Calculated properties

With PBE+D3(BJ), we obtain for a neutral Ge interstitial in GeSn7 (space group P-43m) (32-atom cell, Sn-rich) (remark: doubtful) a formation energy E_f of 1.62 eV.
Calculations on a (001)-oriented surface of NaCl-type NaBr (5.9 Å film) with HSE06@PBE yield an electron affinity of 1.87 eV. Experimentally, NaBr (Fm-3m) has an electron affinity of 0.4 eV (experimental parameter quoted from the review by Poole et al.).